Computed values

compound; space group; method; remark; formation energy per atom [eV/atom]; expt.
Al2GaSbAs2; P1; HSE06; -; -0.45; -
AlIn4NSb4; R3m; r2SCAN; -; 0.01; -
Zn2CaTeO6; R3; r2SCAN+D3(BJ); -; -1.87; -
Co2VTiSb2; P-4m2; MACE-MPA-0 (machine-learned potential); -; -0.43; -
Au3Pd; I4/mmm; LDA+SOC; doubtful: it includes the strain energy of another functional's geometry; -0.06; Au3Pd (alloy, Fm-3m): formation enthalpy -32 kJ/mol (298 K, direct reaction calorimetry)
MoV2TiN4; P3m1; PET-OMat-S (machine-learned potential); -; -1.08; -
GaPd2Mg; P63/mmc; PBEsol; -; -0.64; -
CoIr7; Fm-3m; r2SCAN; -; 0.00; -
ZnAg3La; Cm; PET-OMat-S (machine-learned potential); -; -0.24; -
Sc3Sb2Te; P-3m1; r2SCAN; -; -1.22; -
TiAg3LiSe2S2; Cmm2; r2SCAN; -; -0.77; -
AlTi4C2As; P-6m2; BEEF-vdW; -; -0.79; -
Cs2GeF2Cl4; I4/mmm; LDA; doubtful: it includes the strain energy of another functional's geometry; -2.05; -
Ga4AlBN6; R3; r2SCAN; -; -0.78; -
MgPb3Sn2Te6; C2/m; optB86b-vdW; doubtful: it includes the strain energy of another functional's geometry; -0.44; -
GaSrPO; P3m1; TM; -; -1.63; -
GeMo2SiSb2; P-4m2; HSE06; -; -0.05; -
Mg3Au4Al; P4/mmm; PET-OMat-S (machine-learned potential); -; -0.55; -
LiHg2TlSe2O2; C2; LDA; doubtful: it includes the strain energy of another functional's geometry; -0.64; -
NbCu3Se2Te2; Cmm2; PBEsol; -; -0.37; -
InRhIrTi; I-4m2; optB88-vdW; -; -0.61; -
Zn6ZrSc2; P6/mmm; PBEsol; -; -0.36; -
Cu2AuNi; R3m; PBEsol; -; 0.11; -
InAg3; P63/mmc; MS-PBEl; doubtful: it includes the strain energy of another functional's geometry; -0.08; -
rock salt GeSe; -; MACE-MPA-0 (machine-learned potential); -; -0.22; GeSe (Pnma): formation enthalpy -50.3 kJ/mol (298.15 K, fluorine combustion calorimetry)
B2S2O9; C2; LDA; doubtful: it includes the strain energy of another functional's geometry; -2.01; -
ZrS; Cmcm; optB86b-vdW; -; -1.79; -
AlCuPtZr; F-43m; LDA; -; -0.76; -
AuRu2Sc3; Cmmm; PBEsol; -; -0.68; -
RbAgH3; I4/mmm; r2SCAN; -; -0.03; -
InBPSb; R3m; MACE-MPA-0 (machine-learned potential); -; 0.27; -
CuTiZr2; P4/mmm; r2SCAN+rVV10; doubtful: it includes the strain energy of another functional's geometry; -0.07; -